Simulation summary

crystal & symmetry & method & volume [Å³ per atom] & expt. \\
\hline
TaSiSb & P4/nmm, tetragonal & r2SCAN meta-GGA & 18.2 & - \\
Ba3Sn2O7 & I4/mmm & HSE06 hybrid DFT & 15.4 & - \\
lithium hexafluoroniobate (LiNbF$_6$) & R$\bar{3}$, rhombohedral & r2SCAN+rVV10 & 12.3 & - \\
SbB$_5$As$_4$O$_{20}$ & C2, monoclinic & r2SCAN+rVV10 & 11.5 & - \\
Ir$_3$Pt$_4$Cu$_2$ & I4/mmm, tetragonal & r2SCAN+rVV10 & 13.9 & - \\
Ti2CH2 & P-3m1 & r2SCAN meta-GGA & 8.3 & - \\
ZrBe$_2$ & P6/mmm, hexagonal & r2SCAN+rVV10 & 13.6 & - \\
RbNaI$_2$ & R$\bar{3}$m, rhombohedral & r2SCAN meta-GGA & 41.5 & - \\
Nb$_2$CH & P3m1, trigonal & r2SCAN meta-GGA & 11.2 & - \\
Li$_4$Sr$_3$Ge$_2$N$_6$ & C2/m, monoclinic & r2SCAN meta-GGA & 12.9 & volume = 12.94 Å³/atom (diffraction) \\
thallium tetracyanoborate (TlBC$_4$N$_4$) & I4$_1$/a, tetragonal & r2SCAN meta-GGA & 17.8 & - \\
MgGa$_2$As$_2$Se$_2$S$_2$ & P$\bar{3}$m1, trigonal & optB86b-vdW & 23.4 & - \\
LiCuHfSe2S & Cmcm & r2SCAN meta-GGA & 19.8 & - \\
K$_2$Au & Fm$\bar{3}$m, cubic & r2SCAN meta-GGA & 41.7 & - \\
NaAgSn2Te4 & R-3m & r2SCAN+rVV10 & 28.8 & - \\
LiSi2N3 & Cmc21 & r2SCAN+rVV10 & 9.6 & - \\
osmium digermanide (OsGe$_2$) & C2/m, monoclinic & r2SCAN meta-GGA & 15.7 & - \\
lead dibromide (PbBr$_2$) & R$\bar{3}$m, rhombohedral & r2SCAN+rVV10 & 35.2 & PbBr2 (Pnma): volume = 30.32 Å³/atom (diffraction) \\
BaPd$_3$Zn$_2$ & P6/mmm, hexagonal & DFT (PBEsol) & 18.4 & - \\
Ca$_2$ZrTiO$_6$ & R3, rhombohedral & r2SCAN meta-GGA & 12.9 & - \\
Y3IrI3 & P63/mcm & r2SCAN+rVV10 & 34.5 & - \\
Tl$_3$NbO$_4$ & P$\bar{3}$, trigonal & r2SCAN+rVV10 & 21.7 & - \\
Lu2O2S & P-3m1 & HSE06 hybrid DFT & 15.5 & - \\
Rb2Zn3Te4 & C222 & r2SCAN+rVV10 & 31.7 & - \\
KLi$_2$P$_2$ & I4/mmm, tetragonal & r2SCAN meta-GGA & 19.4 & - \\
Tilden's reagent (NOCl) & Pnma, orthorhombic & HSE06+D3 & 21.4 & - \\
ScNi4H4 & I4/m & r2SCAN meta-GGA & 7.7 & - \\
double perovskite Ba$_2$MgMoO$_6$ & - & r2SCAN meta-GGA & 13.3 & - \\
CaBiTe2 & P4/mmm & r2SCAN meta-GGA & 33.5 & - \\
SrMgSn2O6 & P-31m & HSE06 hybrid DFT & 14.7 & - \\
Hg$_2$P$_3$Cl & C2/c, monoclinic & HSE06 hybrid DFT & 22.4 & - \\
Sc$_4$Os$_7$Ge$_6$ & Im$\bar{3}$m, cubic & r2SCAN meta-GGA & 15.8 & - \\